Simulation summary

GW (G0W0 from PBEsol) run on Cu2GaAlO4 (space group C2/m) finished: calculated Eg = 2.4 eV; vs measured: CuAl0.5Ga0.5O2 (alloy, R-3m): band gap 2.84 eV (optical absorption)
GGA-PBE run on InGaN₂ (space group P3m1), +3% uniaxial strain along [11-20] (remark: doubtful: the gap is so narrow that the bands may be crossed or inverted) finished: calculated Eg = 0.0 eV; vs measured: In0.5Ga0.5N (alloy, wurtzite, P63mc): band gap 1.75 eV (film, 295 K, optical absorption)
GGA-PBE run on HfSi₄C₅ (space group R3m) finished: calculated Eg = 1.1 eV
TPSS run on Mg3FeF8 (space group Cmmm) finished: calculated Eg = 1.1 eV
HSE06@PBE run on 2H-SiC (space group P6₃mc), started as wurtzite finished: calculated Eg = 3.2 eV; vs measured: band gap 3.33 eV (2H, indirect)
PBE0@PBE run on Cd₂Ga₂O₅ (space group P-3m1), at 2 GPa finished: calculated Eg = 2.7 eV
AM05 run on Ge₉Si₇ (space group Pm), -1.2% biaxial strain in the (100) plane (remark: doubtful: the gap is so narrow that the bands may be crossed or inverted) finished: calculated Eg = 0.1 eV
PBE+D3(BJ) run on Al₂PAs (space group R3m), +1.5% biaxial strain in the (0001) plane finished: calculated Eg = 1.4 eV
HSE03 run on Mg₅Sn₂O₇ (space group C2/m), on the lattice of Mg5Zn2O7 finished: calculated Eg = 0.7 eV
revPBE run on InAlN2 (space group Pmn21) finished: calculated Eg = 1.0 eV; vs measured: Al0.5In0.5N (alloy, wurtzite, P63mc): optical gap 2.56 eV (film, sputtered on sapphire, degenerate n-type 10^20-10^21 cm-3, Burstein-Moss shifted)
PBE0@PBE run on trirutile ZnTa₂O₆, -0.8% uniaxial strain along [110] finished: calculated Eg = 5.4 eV; vs measured: unstrained ZnTa2O6 (Pbcn): band gap 4.36 eV
PBE+D3(BJ) run on cubic NaMgF₃ finished: calculated Eg = 6.0 eV
GGA-PBE run on HfZrTi₂N₄ (space group Cmmm), +4.5% biaxial strain in the (001) plane finished: calculated Eg = 0.0 eV
rev-vdW-DF2 run on ZrSi₂O₆ (space group C222) finished: calculated Eg = 4.9 eV
HSEsol run on Ge3Si (space group P-6m2), -1.5% uniaxial strain along [0001] finished: calculated Eg = 0.8 eV
PBE+D3 run on beta-Si₃N₄ (space group P6₃/m) finished: calculated Eg = 4.3 eV; vs measured: Si3N4 (amorphous): band gap 5.0 eV (stoichiometric)
DFT-LDA run on In₃P₂As (space group C222) finished: calculated Eg = 0.0 eV
r²SCAN run on WMoS₂Te₂ (space group P3m1), +6.75% shear strain between [1-100] and [11-20] (remark: doubtful: the k-points may have missed a band edge, or a crossing of bands) finished: calculated Eg = 0.2 eV
HSE run on In₃GaTe₄, free-standing 2D crystal, +1.5% biaxial strain in its plane finished: calculated Eg = 1.7 eV
HSE run on GaScO3 (space group Cm) finished: calculated Eg = 4.5 eV
DFT-LDA run on Li2Pb (space group Fd-3m) finished: calculated Eg = 0.0 eV
r2SCAN+rVV10 run on SnGeO2 (space group Imma) finished: calculated Eg = 0.5 eV
DFT-LDA run on niningerite (MgS) finished: calculated Eg = 2.5 eV
HSE06@PBE run on CdS (space group P6₃/mmc) finished: calculated Eg = 1.4 eV; vs measured: CdS (P63mc): band gap 2.42 eV
GGA-PBEsol run on ZrHfO₄ (space group P2₁) finished: calculated Eg = 3.7 eV
HSE06@PBE run on Mg3ZnO4 (space group Pm-3m), +1% uniaxial strain along [110] finished: calculated Eg = 3.9 eV
GGA-PBEsol run on hexagonal MoP, -1.2% biaxial strain in the (0001) plane finished: calculated Eg = 0.0 eV; vs measured: unstrained MoP (P-6m2): band gap 0 eV (a metal, no gap)
GGA-PBEsol run on Sc₃Si₂N₃O₄ (space group I-4m2), at 2.5 GPa finished: calculated Eg = 1.4 eV
PBE+D3(BJ) run on LuScO₂I₂ (space group P4mm), on the lattice of LuScO2Br2 finished: calculated Eg = 2.2 eV
r2SCAN0 run on Cu3TaTe3Se (space group R3m), +2.4% biaxial strain in the (10-10) plane finished: calculated Eg = 2.5 eV
HSE06@PBE run on LaYGeI₂, free-standing 2D crystal, +0.75% biaxial strain in its plane finished: calculated Eg = 0.8 eV
HSE06@PBE run on C₅Si (space group P-3m1) finished: calculated Eg = 1.6 eV